Relaxed structures from a DFT study of Cu on Dy's site in Dy2O3 (Ia-3)

They can include metastable forms and reference structures, such as a clean host or a free molecule. Learned potentials proposed many of the starting structures, and made any amorphous part.

A periodic cell (CuDy31O48, charge +2, net moment 4 μB), relaxed in DD-RSH-CAM with forces of up to 0.11 eV/Å left:
80
Lattice="0 0 -10.5989 0 10.5989 0 10.5989 0 0" pbc="T T T"
Cu 0.006 0.006 -10.593
Dy 5.305 0.006 -10.593
Dy 8.025 2.266 -10.563
Dy 0.006 5.306 -10.593
Dy 5.305 5.306 -10.593
Dy 2.695 3.068 -10.516
O 9.236 9.388 -9.885
O 3.786 1.376 -9.593
O 6.84 3.923 -9.55
O 1.507 6.699 -9.541
O 9.721 1.325 -9.307
O 1.049 3.85 -9.207
O 6.347 6.813 -9.238
O 4.165 9.124 -9.23
O 1.169 9.681 -9.222
O 6.714 1.037 -9.094
O 3.942 4.26 -9.083
O 9.237 6.464 -9.106
Dy 5.333 2.652 -8.285
Dy 0.074 7.921 -8.25
Dy 2.949 0.035 -7.958
Dy 8.335 0.041 -7.918
Dy 2.329 5.316 -7.916
Dy 7.621 5.324 -7.941
Dy 0.04 2.638 -7.63
Dy 5.281 7.97 -7.618
O 1.377 1.056 -6.751
O 9.248 4.253 -6.819
O 3.929 6.369 -6.775
O 6.684 9.572 -6.81
O 4.242 1.493 -6.692
O 6.353 3.815 -6.684
O 1.056 6.822 -6.663
O 9.55 9.119 -6.737
O 9.108 1.38 -6.379
O 6.784 6.686 -6.353
O 3.776 9.249 -6.353
O 1.504 3.928 -6.338
Dy 0.006 0.006 -5.294
Dy 5.305 0.006 -5.293
Dy 2.672 2.321 -5.276
Dy 7.939 2.995 -5.319
Dy 0.006 5.306 -5.294
Dy 5.305 5.306 -5.293
Dy 2.672 7.616 -5.268
Dy 7.938 8.289 -5.311
O 6.834 1.362 -4.234
O 3.826 3.925 -4.234
O 9.107 6.683 -4.249
O 1.503 9.231 -4.208
O 9.555 3.789 -3.924
O 4.258 6.796 -3.903
O 6.369 9.118 -3.895
O 3.927 1.04 -3.777
O 1.06 1.492 -3.85
O 6.681 4.242 -3.812
O 1.362 6.358 -3.768
O 9.233 9.555 -3.836
Dy 5.33 2.641 -2.969
Dy 10.57 7.973 -2.957
Dy 8.281 5.296 -2.671
Dy 2.276 10.57 -2.669
Dy 2.99 5.287 -2.646
Dy 7.661 10.577 -2.629
Dy 10.536 2.691 -2.337
Dy 5.277 7.96 -2.302
O 1.374 4.147 -1.481
O 6.669 6.351 -1.504
O 3.897 9.574 -1.493
O 9.441 0.931 -1.365
O 6.446 1.487 -1.357
O 9.562 6.761 -1.38
O 4.263 3.798 -1.349
O 0.889 9.286 -1.28
O 9.103 3.912 -1.046
O 3.77 6.688 -1.037
O 6.824 9.235 -0.994
O 1.374 1.223 -0.702
Dy 7.916 7.542 -0.071
Dy 2.586 8.346 -0.024

A periodic cell (CuDy31O48, charge +1, net moment 1 μB), relaxed in DD-RSH-CAM:
80
Lattice="0 0 -10.5989 0 10.5989 0 10.5989 0 0" pbc="T T T"
Dy 2.613 2.96 -10.578
Cu 0.015 10.586 -10.584
Dy 7.986 2.309 -10.543
O 9.329 9.271 -9.664
O 3.825 1.377 -9.563
O 6.814 3.919 -9.556
O 1.488 6.693 -9.541
O 9.668 1.387 -9.354
O 1.05 3.829 -9.227
O 6.353 6.823 -9.245
O 4.16 9.114 -9.228
O 6.702 1.038 -9.108
O 3.924 4.243 -9.111
O 9.206 6.345 -9.118
O 1.411 9.509 -9.001
Dy 5.319 2.663 -8.299
Dy 10.554 7.87 -8.276
Dy 8.368 10.569 -8.019
Dy 3.053 0.08 -7.895
Dy 2.322 5.299 -7.938
Dy 7.599 5.31 -7.947
Dy 0.02 2.624 -7.653
Dy 5.285 7.95 -7.624
O 1.385 1.034 -6.788
O 9.234 4.241 -6.829
O 3.924 6.358 -6.785
O 6.678 9.555 -6.836
O 4.267 1.517 -6.664
O 6.35 3.807 -6.681
O 1.053 6.793 -6.659
O 9.559 9.091 -6.689
O 9.113 1.359 -6.408
O 1.492 3.914 -6.352
O 6.787 6.675 -6.355
O 3.796 9.244 -6.342
Dy 5.295 0 -5.306
Dy 10.595 0.001 -5.297
Dy 2.651 2.316 -5.277
Dy 7.956 2.979 -5.322
Dy 5.298 5.298 -5.302
Dy 10.596 5.301 -5.303
Dy 2.642 7.622 -5.276
Dy 7.946 8.284 -5.33
O 6.791 1.354 -4.272
O 3.81 3.921 -4.245
O 9.103 6.689 -4.247
O 1.484 9.241 -4.19
O 1.039 1.514 -3.911
O 9.549 3.809 -3.945
O 4.247 6.788 -3.923
O 6.32 9.076 -3.948
O 3.914 1.041 -3.768
O 6.673 4.24 -3.818
O 1.361 6.354 -3.776
O 9.208 9.561 -3.807
Dy 5.312 2.646 -2.982
Dy 10.577 7.973 -2.951
Dy 2.996 5.291 -2.654
Dy 8.277 5.295 -2.664
Dy 7.533 10.523 -2.719
Dy 2.227 0.031 -2.581
Dy 0.041 2.733 -2.325
Dy 5.274 7.933 -2.304
O 9.174 1.105 -1.638
O 1.392 4.252 -1.486
O 6.673 6.355 -1.498
O 3.896 9.564 -1.496
O 6.445 1.485 -1.378
O 4.244 3.773 -1.358
O 9.547 6.77 -1.376
O 0.927 9.21 -1.242
O 9.114 3.907 -1.057
O 3.788 6.673 -1.047
O 6.773 9.222 -1.047
O 1.26 1.324 -0.934
Dy 2.619 8.288 -0.062
Dy 5.299 -0.001 -0.001
Dy 0.002 5.299 -0.003
Dy 5.302 5.298 -0.004
Dy 7.983 7.639 -0.026

A periodic cell (CuDy31O48, net moment 2 μB), relaxed in DD-RSH-CAM:
80
Lattice="0 0 -10.5989 0 10.5989 0 10.5989 0 0" pbc="T T T"
Dy 8.012 2.234 -10.575
Dy 2.62 2.96 -10.569
O 9.235 9.312 -9.726
O 3.837 1.38 -9.554
O 6.825 3.916 -9.559
O 1.497 6.71 -9.571
O 9.725 1.364 -9.314
O 1.045 3.838 -9.22
O 6.358 6.819 -9.245
O 4.199 9.11 -9.237
O 1.286 9.725 -9.241
O 6.71 1.03 -9.103
O 3.925 4.251 -9.097
O 9.234 6.399 -9.114
Dy 0.027 8.015 -8.367
Dy 5.322 2.653 -8.295
Dy 2.959 0.031 -7.98
Dy 7.62 5.316 -7.962
Dy 8.364 10.568 -8.017
Dy 2.306 5.325 -7.948
Dy 0.033 2.622 -7.638
Dy 5.284 7.959 -7.625
O 1.381 1.045 -6.763
O 9.241 4.24 -6.822
O 3.923 6.358 -6.79
O 6.683 9.557 -6.828
O 4.249 1.504 -6.674
O 6.357 3.811 -6.678
O 1.04 6.825 -6.686
O 9.568 9.1 -6.713
O 9.11 1.365 -6.401
O 1.501 3.926 -6.352
O 6.786 6.676 -6.359
O 3.779 9.242 -6.362
Dy 5.298 0 -5.302
Dy 10.598 0 -5.302
Dy 2.651 2.306 -5.277
Dy 7.96 2.977 -5.315
Dy 5.298 5.299 -5.302
Dy 10.598 5.299 -5.302
Dy 2.637 7.621 -5.289
Dy 7.945 8.292 -5.327
O 9.095 6.673 -4.251
O 6.817 1.356 -4.242
O 3.811 3.923 -4.245
O 1.487 9.233 -4.202
O 1.028 1.498 -3.891
O 9.556 3.773 -3.918
O 4.239 6.787 -3.926
O 6.347 9.094 -3.93
O 3.913 1.041 -3.776
O 6.673 4.24 -3.814
O 1.355 6.359 -3.782
O 9.215 9.553 -3.841
Dy 5.312 2.639 -2.979
Dy 10.563 7.976 -2.966
Dy 8.29 5.273 -2.655
Dy 2.232 0.03 -2.587
Dy 2.976 5.282 -2.642
Dy 7.637 10.568 -2.624
Dy 5.275 7.945 -2.308
Dy 10.569 2.584 -2.237
O 1.363 4.199 -1.489
O 6.671 6.348 -1.507
O 3.886 9.568 -1.501
O 9.31 0.874 -1.364
O 6.397 1.488 -1.366
O 4.238 3.779 -1.358
O 9.551 6.76 -1.384
O 0.87 9.235 -1.289
O 6.76 9.218 -1.05
O 9.1 3.888 -1.033
O 3.771 6.683 -1.045
O 1.362 1.286 -0.877
Cu 0 -0.001 -0.003
Dy 5.298 0 -0.003
Dy 5.298 5.299 -0.002
Dy 10.598 5.299 -0.002
Dy 7.976 7.638 -0.034
Dy 2.585 8.365 -0.029

A periodic cell (CuDy31O48, charge -1, net moment 1 μB), relaxed in DD-RSH-CAM:
80
Lattice="0 0 -10.5989 0 10.5989 0 10.5989 0 0" pbc="T T T"
Dy 8.005 2.257 -10.561
Dy 2.626 2.967 -10.595
O 3.821 1.383 -9.553
O 6.805 3.922 -9.554
O 1.491 6.705 -9.566
O 9.097 9.246 -9.589
O 9.548 1.519 -9.181
O 1.049 3.827 -9.221
O 6.348 6.806 -9.237
O 4.215 9.112 -9.233
O 1.28 9.693 -9.247
O 6.663 1.033 -9.097
O 3.929 4.26 -9.097
O 9.231 6.358 -9.11
Dy 10.595 8.026 -8.367
Dy 5.304 2.65 -8.292
Dy 2.943 0.02 -7.997
Dy 8.331 0.001 -7.995
Dy 2.298 5.32 -7.956
Dy 7.615 5.303 -7.958
Dy 0 2.637 -7.621
Dy 5.292 7.967 -7.623
O 1.373 1.051 -6.781
O 9.227 4.253 -6.796
O 3.928 6.355 -6.802
O 6.672 9.556 -6.804
O 4.241 1.496 -6.678
O 6.349 3.804 -6.67
O 1.036 6.822 -6.692
O 9.564 9.106 -6.688
O 6.787 6.674 -6.357
O 3.782 9.239 -6.372
O 9.108 1.372 -6.331
O 1.512 3.942 -6.34
Dy 5.298 -0.001 -5.302
Dy 10.597 0 -5.302
Dy 2.646 2.303 -5.288
Dy 7.959 2.982 -5.296
Dy 5.298 5.299 -5.302
Dy 10.597 5.299 -5.302
Dy 2.638 7.616 -5.307
Dy 7.951 8.295 -5.317
O 9.084 6.656 -4.263
O 1.488 9.227 -4.273
O 6.814 1.359 -4.233
O 3.809 3.924 -4.246
O 1.033 1.493 -3.916
O 9.562 3.777 -3.911
O 4.247 6.794 -3.934
O 6.356 9.102 -3.926
O 3.924 1.042 -3.8
O 6.669 4.244 -3.802
O 1.369 6.345 -3.808
O 9.223 9.546 -3.823
Dy 5.305 2.632 -2.981
Dy 10.597 7.961 -2.983
Dy 2.981 5.296 -2.645
Dy 8.299 5.278 -2.648
Dy 2.266 10.596 -2.61
Dy 7.653 10.579 -2.607
Dy 5.292 7.949 -2.312
Dy 0.001 2.572 -2.237
O 1.365 4.24 -1.495
O 6.668 6.338 -1.508
O 3.933 9.566 -1.506
O 9.316 0.905 -1.356
O 6.381 1.485 -1.37
O 4.247 3.792 -1.367
O 9.547 6.771 -1.383
O 1.047 9.081 -1.422
O 6.776 9.215 -1.051
O 1.5 1.352 -1.016
O 9.106 3.894 -1.038
O 3.792 6.676 -1.05
Dy 5.298 -0.001 -0.002
Dy -0.001 5.299 -0.003
Dy 5.298 5.299 -0.003
Dy 7.97 7.631 -0.008
Dy 2.591 8.341 -0.044
Cu -0.001 10.598 -0.003

A periodic cell (CuDy31O48, charge -2), relaxed in DD-RSH-CAM with forces of up to 0.11 eV/Å left:
80
Lattice="0 0 -10.5989 0 10.5989 0 10.5989 0 0" pbc="T T T"
Dy 7.963 7.609 -10.592
Dy 2.617 8.309 -10.596
Dy 5.314 10.588 -10.597
Cu 0.391 0.3 -10.293
O 6.802 3.906 -9.569
O 1.5 6.662 -9.558
O 3.819 1.373 -9.548
O 8.942 9.103 -9.403
O 9.526 1.543 -9.194
O 1.064 3.808 -9.222
O 6.341 6.769 -9.231
O 4.286 9.108 -9.218
O 6.674 1.036 -9.109
O 3.943 4.254 -9.095
O 9.233 6.287 -9.116
O 1.416 9.5 -9.037
Dy 5.317 2.635 -8.304
Dy 10.573 7.995 -8.331
Dy 8.325 0.003 -7.993
Dy 2.306 5.305 -7.957
Dy 7.618 5.274 -7.971
Dy 2.987 10.59 -7.964
Dy 0.002 2.627 -7.625
Dy 5.324 7.955 -7.616
O 1.387 1.048 -6.787
O 9.229 4.241 -6.795
O 3.94 6.344 -6.804
O 6.681 9.557 -6.791
O 4.265 1.499 -6.666
O 6.354 3.79 -6.669
O 1.041 6.791 -6.686
O 9.58 9.104 -6.644
O 6.808 6.657 -6.355
O 3.813 9.217 -6.354
O 9.124 1.378 -6.317
O 1.513 3.931 -6.342
Dy 2.649 2.296 -5.293
Dy 7.968 2.979 -5.287
Dy 0 5.299 -5.311
Dy 5.307 5.293 -5.303
Dy 2.639 7.606 -5.317
Dy 7.964 8.29 -5.31
Dy 0.002 10.598 -5.292
Dy 5.299 10.587 -5.3
O 6.783 1.365 -4.266
O 3.805 3.928 -4.254
O 9.09 6.652 -4.268
O 1.494 9.222 -4.298
O 1.051 1.489 -3.934
O 9.569 3.808 -3.929
O 4.254 6.794 -3.939
O 6.336 9.075 -3.948
O 3.922 1.029 -3.806
O 6.671 4.241 -3.802
O 1.376 6.334 -3.822
O 9.222 9.535 -3.81
Dy 5.291 2.627 -2.991
Dy 0.015 7.956 -2.979
Dy 7.621 0.002 -2.644
Dy 2.991 5.31 -2.642
Dy 8.303 5.287 -2.645
Dy 2.276 10.57 -2.598
Dy 0.01 2.61 -2.289
Dy 5.299 7.949 -2.307
O 9.116 1.194 -1.669
O 1.39 4.28 -1.486
O 6.66 6.323 -1.521
O 1.186 8.957 -1.471
O 3.959 9.564 -1.493
O 6.302 1.48 -1.374
O 4.254 3.802 -1.381
O 9.549 6.785 -1.384
O 1.561 1.413 -1.094
O 6.795 9.208 -1.06
O 9.114 3.949 -1.029
O 3.815 6.668 -1.04
Dy 8.015 2.256 -0.028
Dy 2.644 2.977 -0.005
Dy 0.009 5.299 -0.005
Dy 5.309 5.285 -0.009

A periodic cell (CuDy31O48, charge -3, net moment 1 μB), relaxed in DD-RSH-CAM:
80
Lattice="0 0 -10.5989 0 10.5989 0 10.5989 0 0" pbc="T T T"
Dy 7.934 7.603 -10.598
Dy 2.616 8.312 -10.59
Dy 2.567 2.934 -10.508
Cu 0.598 0.6 -10.003
O 3.934 1.387 -9.623
O 6.793 3.913 -9.579
O 1.487 6.688 -9.561
O 8.877 9.08 -9.369
O 9.471 1.562 -9.189
O 0.978 3.935 -9.214
O 6.311 6.766 -9.236
O 4.28 9.13 -9.223
O 6.687 1.04 -9.113
O 3.919 4.26 -9.087
O 9.212 6.303 -9.128
O 1.41 9.472 -9.039
Dy 5.316 2.64 -8.321
Dy 10.554 8.007 -8.332
Dy 8.312 0.011 -7.983
Dy 2.933 0.093 -8.034
Dy 2.279 5.317 -7.961
Dy 7.617 5.273 -7.975
Dy 0.092 2.567 -7.667
Dy 5.291 7.97 -7.623
O 9.229 4.235 -6.813
O 3.925 6.351 -6.804
O 6.663 9.559 -6.795
O 1.386 0.978 -6.666
O 4.259 1.515 -6.681
O 6.35 3.798 -6.676
O 1.021 6.793 -6.688
O 9.562 9.101 -6.631
O 6.789 6.657 -6.366
O 3.786 9.23 -6.367
O 9.129 1.378 -6.319
O 1.514 3.92 -6.341
Dy 2.638 2.28 -5.284
Dy 7.968 2.978 -5.309
Dy 5.289 5.29 -5.311
Dy 10.584 5.28 -5.333
Dy 2.625 7.617 -5.328
Dy 7.94 8.282 -5.317
Dy 5.266 10.585 -5.321
Dy 10.575 10.595 -5.262
O 6.764 1.365 -4.289
O 9.07 6.635 -4.291
O 1.473 9.213 -4.298
O 3.796 3.925 -4.25
O 6.308 9.071 -3.966
O 1.039 1.488 -3.913
O 9.558 3.806 -3.937
O 4.234 6.79 -3.944
O 3.912 1.022 -3.808
O 6.657 4.235 -3.811
O 1.364 6.312 -3.835
O 9.192 9.507 -3.797
Dy 5.272 2.626 -2.983
Dy 0.003 7.935 -2.999
Dy 7.601 0.004 -2.666
Dy 8.282 5.284 -2.66
Dy 2.978 5.292 -2.632
Dy 2.268 10.555 -2.593
Dy 0.01 2.618 -2.288
Dy 5.284 7.941 -2.318
O 9.079 1.232 -1.723
O 1.378 4.282 -1.471
O 6.635 6.31 -1.53
O 1.231 8.878 -1.521
O 3.969 9.563 -1.5
O 6.301 1.474 -1.388
O 4.234 3.787 -1.371
O 9.507 6.804 -1.408
O 1.561 1.412 -1.129
O 6.803 9.194 -1.094
O 9.099 3.97 -1.038
O 3.805 6.664 -1.042
Dy 8.006 2.269 -0.046
Dy 5.28 5.268 -0.017
Dy 10.595 5.339 -0.025
Dy 5.338 10.575 -0.005

A periodic cell (CuDy31O48, charge -4), relaxed in DD-RSH-CAM:
80
Lattice="0 0 -10.5989 0 10.5989 0 10.5989 0 0" pbc="T T T"
Dy 7.941 7.62 -10.582
Dy 2.61 8.313 -10.565
Dy 2.54 2.906 -10.478
Cu 0.712 0.718 -9.885
O 3.968 1.419 -9.626
O 6.771 3.929 -9.578
O 1.483 6.652 -9.59
O 8.915 9.107 -9.375
O 0.973 3.968 -9.181
O 6.321 6.779 -9.223
O 4.317 9.138 -9.234
O 6.652 1.009 -9.115
O 9.264 1.748 -9.071
O 3.92 4.267 -9.072
O 9.192 6.296 -9.127
O 1.531 9.259 -8.847
Dy 5.323 2.637 -8.319
Dy 10.543 7.973 -8.294
Dy 2.905 0.121 -8.06
Dy 8.313 0.033 -7.989
Dy 2.28 5.323 -7.962
Dy 7.616 5.267 -7.965
Dy 0.121 2.54 -7.693
Dy 5.295 7.989 -7.615
O 9.223 4.271 -6.777
O 3.934 6.356 -6.803
O 6.679 9.566 -6.79
O 4.266 1.528 -6.679
O 6.356 3.796 -6.664
O 1.021 6.771 -6.669
O 1.418 0.973 -6.631
O 9.547 9.087 -6.623
O 6.791 6.661 -6.354
O 9.137 1.366 -6.282
O 1.527 3.921 -6.333
O 3.822 9.223 -6.327
Dy 5.284 -0.001 -5.329
Dy 2.637 2.28 -5.276
Dy 7.989 2.984 -5.304
Dy 5.29 5.29 -5.309
Dy 10.598 5.27 -5.315
Dy 2.634 7.617 -5.332
Dy 7.945 8.283 -5.306
Dy 10.584 10.584 -5.272
O 6.779 1.376 -4.278
O 9.083 6.643 -4.277
O 1.471 9.193 -4.303
O 3.796 3.935 -4.243
O 6.322 9.084 -3.957
O 1.009 1.484 -3.947
O 9.565 3.809 -3.92
O 4.244 6.791 -3.938
O 3.929 1.021 -3.828
O 6.66 4.245 -3.808
O 1.376 6.321 -3.82
O 9.202 9.505 -3.784
Dy 5.266 2.634 -2.983
Dy 0.016 7.942 -2.979
Dy 7.62 0.017 -2.658
Dy 8.282 5.293 -2.653
Dy 2.983 5.296 -2.61
Dy 2.304 10.543 -2.625
Dy 0.033 2.611 -2.286
Dy 5.293 7.946 -2.316
O 9.106 1.224 -1.685
O 1.365 4.317 -1.462
O 6.642 6.323 -1.516
O 1.224 8.914 -1.492
O 3.975 9.548 -1.512
O 6.296 1.472 -1.407
O 4.271 3.822 -1.376
O 9.504 6.815 -1.397
O 1.747 1.529 -1.336
O 9.086 3.975 -1.052
O 6.815 9.203 -1.094
O 3.809 6.679 -1.033
Dy 7.973 2.304 -0.056
Dy 5.27 5.284 -0.001
Dy 10.584 5.327 -0.014
Dy 5.327 10.585 -0.015

A periodic cell (CuDy31O48, charge +2, net moment 4 μB), relaxed in HSE06 with forces of up to 0.12 eV/Å left:
80
Lattice="0 0 -10.5989 0 10.5989 0 10.5989 0 0" pbc="T T T"
Cu 0.006 0.006 -10.593
Dy 5.305 0.006 -10.593
Dy 8.013 2.276 -10.564
Dy 0.006 5.306 -10.593
Dy 5.305 5.305 -10.593
Dy 2.677 3.056 -10.529
O 9.25 9.391 -9.859
O 3.775 1.373 -9.597
O 6.835 3.926 -9.553
O 1.51 6.692 -9.54
O 9.689 1.37 -9.287
O 1.048 3.848 -9.209
O 6.348 6.819 -9.238
O 4.171 9.122 -9.23
O 1.194 9.653 -9.185
O 6.702 1.04 -9.092
O 3.937 4.255 -9.088
O 9.233 6.448 -9.099
Dy 5.328 2.655 -8.288
Dy 0.063 7.903 -8.246
Dy 2.954 0.034 -7.947
Dy 8.332 0.032 -7.93
Dy 2.333 5.312 -7.92
Dy 7.613 5.32 -7.941
Dy 0.035 2.644 -7.624
Dy 5.28 7.969 -7.617
O 1.374 1.053 -6.754
O 9.244 4.26 -6.818
O 3.931 6.363 -6.776
O 6.68 9.57 -6.812
O 4.244 1.495 -6.694
O 6.345 3.81 -6.682
O 1.06 6.818 -6.658
O 9.553 9.114 -6.734
O 9.101 1.375 -6.376
O 1.507 3.931 -6.335
O 6.789 6.685 -6.35
O 3.777 9.25 -6.346
Dy 0.006 0.006 -5.294
Dy 5.305 0.006 -5.293
Dy 2.67 2.316 -5.275
Dy 7.938 2.993 -5.32
Dy 0.006 5.306 -5.294
Dy 5.305 5.306 -5.293
Dy 2.672 7.618 -5.267
Dy 7.94 8.294 -5.312
O 9.103 6.68 -4.252
O 6.833 1.361 -4.241
O 3.822 3.926 -4.237
O 1.509 9.236 -4.211
O 1.058 1.498 -3.853
O 9.551 3.794 -3.929
O 4.265 6.802 -3.905
O 6.367 9.117 -3.893
O 3.931 1.041 -3.775
O 6.679 4.248 -3.811
O 1.366 6.351 -3.769
O 9.236 9.558 -3.834
Dy 5.331 2.643 -2.97
Dy 10.575 7.967 -2.963
Dy 8.277 5.299 -2.667
Dy 2.278 10.579 -2.657
Dy 2.998 5.291 -2.646
Dy 7.656 10.577 -2.64
Dy 10.548 2.708 -2.341
Dy 5.282 7.956 -2.299
O 1.377 4.163 -1.488
O 6.673 6.356 -1.498
O 3.909 9.572 -1.495
O 9.416 0.958 -1.402
O 6.439 1.489 -1.357
O 9.563 6.763 -1.378
O 4.262 3.792 -1.349
O 0.921 9.242 -1.3
O 9.101 3.92 -1.048
O 3.776 6.685 -1.034
O 6.835 9.238 -0.99
O 1.36 1.22 -0.728
Dy 7.933 7.554 -0.058
Dy 2.598 8.336 -0.023

A periodic cell (CuDy31O48, charge +1, net moment 3 μB), relaxed in HSE06 with forces of up to 0.16 eV/Å left:
80
Lattice="0 0 -10.5989 0 10.5989 0 10.5989 0 0" pbc="T T T"
Dy 8.033 2.266 -10.556
Dy 2.624 3.009 -10.553
Dy 10.591 5.315 -10.597
Cu 0.013 10.492 -10.478
O 9.225 9.285 -9.686
O 3.789 1.375 -9.608
O 6.827 3.91 -9.572
O 1.5 6.697 -9.559
O 9.698 1.342 -9.282
O 1.032 3.832 -9.222
O 6.349 6.813 -9.249
O 4.219 9.119 -9.24
O 1.292 9.683 -9.199
O 6.701 1.039 -9.104
O 3.907 4.241 -9.121
O 9.228 6.387 -9.11
Dy 5.315 2.649 -8.308
Dy 0.016 7.976 -8.337
Dy 2.976 0.03 -7.964
Dy 7.611 5.311 -7.962
Dy 8.342 10.573 -7.985
Dy 2.304 5.316 -7.937
Dy 0.026 2.621 -7.626
Dy 5.288 7.956 -7.622
O 1.382 1.039 -6.768
O 9.232 4.239 -6.832
O 3.924 6.351 -6.798
O 6.673 9.556 -6.816
O 4.251 1.496 -6.693
O 6.338 3.803 -6.693
O 1.043 6.822 -6.68
O 9.565 9.097 -6.698
O 9.107 1.361 -6.381
O 6.795 6.673 -6.355
O 3.776 9.239 -6.356
O 1.497 3.923 -6.345
Dy 5.291 0 -5.301
Dy 2.661 2.307 -5.284
Dy 7.939 2.981 -5.332
Dy 5.298 5.298 -5.308
Dy 10.589 5.315 -5.323
Dy 2.646 7.614 -5.289
Dy 7.947 8.292 -5.322
Dy 0.002 10.598 -5.304
O 6.816 1.352 -4.251
O 9.096 6.681 -4.252
O 3.815 3.921 -4.246
O 1.501 9.232 -4.191
O 9.535 3.805 -3.951
O 1.046 1.508 -3.892
O 4.254 6.799 -3.929
O 6.363 9.118 -3.913
O 3.91 1.033 -3.765
O 6.665 4.24 -3.817
O 1.357 6.345 -3.784
O 9.236 9.552 -3.827
Dy 5.319 2.635 -2.979
Dy 10.571 7.957 -2.959
Dy 2.994 5.293 -2.655
Dy 8.266 5.301 -2.667
Dy 7.643 10.556 -2.664
Dy 2.218 -0.001 -2.614
Dy 10.574 2.721 -2.341
Dy 5.275 7.958 -2.307
O 1.378 4.207 -1.498
O 6.662 6.358 -1.508
O 3.884 9.584 -1.499
O 9.429 0.954 -1.427
O 6.473 1.498 -1.371
O 4.241 3.768 -1.355
O 9.541 6.771 -1.38
O 0.906 9.188 -1.262
O 9.098 3.915 -1.055
O 6.782 9.232 -1.052
O 3.783 6.681 -1.046
O 1.169 1.256 -0.864
Dy 5.314 0.007 -0.01
Dy 5.304 5.301 -0.012
Dy 7.962 7.629 -0.033
Dy 2.615 8.333 -0.019

A periodic cell (CuDy31O48, charge -2), relaxed in HSE06 with forces of up to 0.11 eV/Å left:
80
Lattice="0 0 -10.5989 0 10.5989 0 10.5989 0 0" pbc="T T T"
Dy 2.638 2.973 -10.591
Cu 0.536 0.484 -10.109
O 3.831 1.374 -9.553
O 6.811 3.904 -9.573
O 1.501 6.671 -9.559
O 8.94 9.101 -9.415
O 9.549 1.528 -9.208
O 1.055 3.82 -9.221
O 6.334 6.773 -9.236
O 4.282 9.109 -9.219
O 6.684 1.036 -9.105
O 3.943 4.255 -9.092
O 9.234 6.288 -9.114
O 1.397 9.539 -9.069
Dy 5.32 2.639 -8.304
Dy 10.571 8.003 -8.346
Dy 2.984 0.004 -7.971
Dy 2.305 5.307 -7.959
Dy 7.613 5.279 -7.972
Dy 8.331 10.588 -7.995
Dy 0.016 2.624 -7.624
Dy 5.316 7.953 -7.618
O 1.387 1.043 -6.778
O 9.229 4.237 -6.807
O 3.938 6.34 -6.806
O 6.676 9.558 -6.798
O 4.269 1.505 -6.666
O 6.354 3.788 -6.67
O 1.034 6.796 -6.69
O 9.582 9.096 -6.647
O 6.807 6.657 -6.356
O 3.803 9.219 -6.358
O 9.119 1.377 -6.325
O 1.516 3.931 -6.34
Dy 2.65 2.291 -5.289
Dy 7.966 2.978 -5.289
Dy 5.305 5.292 -5.304
Dy 10.595 5.294 -5.315
Dy 2.636 7.603 -5.32
Dy 7.958 8.29 -5.312
Dy 5.293 10.583 -5.299
Dy 10.596 10.597 -5.292
O 6.784 1.361 -4.274
O 3.801 3.926 -4.256
O 9.079 6.642 -4.28
O 1.496 9.222 -4.308
O 6.328 9.067 -3.953
O 1.048 1.49 -3.925
O 9.57 3.798 -3.932
O 4.251 6.794 -3.94
O 3.917 1.023 -3.798
O 6.667 4.24 -3.802
O 1.373 6.321 -3.825
O 9.219 9.534 -3.813
Dy 5.291 2.624 -2.993
Dy 0.01 7.949 -2.99
Dy 7.62 -0.001 -2.647
Dy 2.99 5.305 -2.642
Dy 8.3 5.282 -2.65
Dy 2.26 10.559 -2.593
Dy 0.002 2.602 -2.282
Dy 5.295 7.946 -2.306
O 9.118 1.18 -1.668
O 1.389 4.268 -1.488
O 6.654 6.316 -1.529
O 1.196 8.923 -1.495
O 3.959 9.57 -1.498
O 6.301 1.482 -1.374
O 4.251 3.789 -1.377
O 9.545 6.783 -1.391
O 1.537 1.386 -1.056
O 6.796 9.207 -1.062
O 9.111 3.949 -1.026
O 3.81 6.664 -1.037
Dy 8.02 2.249 -0.038
Dy 0.012 5.307 -0.013
Dy 5.309 5.28 -0.012
Dy 7.961 7.606 0
Dy 2.615 8.315 -0.005
Dy 5.319 10.585 0.001
